DFT results

CeCu2Ge2 in I4/mmm
functional: DFT-LDA
volume: 16.5 Å³ per atom

cobalt chloride (CoCl2) in P-3m1
functional: r2SCAN+rVV10
volume: 20.5 Å³ per atom
measured: CoCl2 (R-3m): volume = 21.09 Å³/atom (diffraction)

hafnium oxide (HfO2) in P3121
functional: GGA-PBEsol
volume: 24.3 Å³ per atom
measured: HfO2 (P21/c): volume = 11.53 Å³/atom (diffraction)

KCu4As2 in R-3m, +3% biaxial strain in the (0001) plane
functional: GGA-PBE
volume: 19.3 Å³ per atom

ordered Mg0.5Cd0.5S in R-3m, uniaxial strain ∥ [11-20]: -2.4%
functional: GGA-PBE
volume: 19.1 Å³ per atom

SnSi5C6 in Cm
functional: r2SCAN meta-GGA
volume: 11.2 Å³ per atom

GaAl4As5 in R3m, +1% biaxial strain in the (11-20) plane
functional: GFN1-xTB (tight binding)
volume: 22.4 Å³ per atom

MoNbP4Ta2 in Pm
functional: GGA-PBE
volume: 15.9 Å³ per atom

wurtzite ZnSe in P63mc, -1.5% biaxial strain in the (0001) plane
functional: Stillinger-Weber (force field)
volume: 22.4 Å³ per atom
measured: unstrained ZnSe (P63mc): volume = 22.39 Å³/atom (diffraction)

C15 LaNi2, biaxially strained by +1.5% in the (111) plane
functional: r2SCAN meta-GGA
volume: 16.5 Å³ per atom
measured: unstrained LaNi2 (Fd-3m): volume = 16.56 Å³/atom (diffraction)

Cd6As3Bi in R-3m
functional: MACE-MPA-0 (machine-learned potential)
volume: 27.9 Å³ per atom

Hg2Pb2Se3Te in Pm
functional: MACE-MPA-0 (machine-learned potential)
volume: 33.4 Å³ per atom

S3SeSnZr in P3m1, biaxially strained by -1.2% in the (0001) plane
functional: PBE+D3(BJ)
volume: 22.6 Å³ per atom

C7Ta4Ti2W in Cm
functional: PET-OMAD-S (machine-learned potential)
volume: 10.6 Å³ per atom

ordered PbS0.75Se0.25 in R-3m, at 1.5 GPa
functional: PW91
volume: 27.3 Å³ per atom

Au2LiN in P4/mmm
functional: GGA-PBEsol
volume: 17.2 Å³ per atom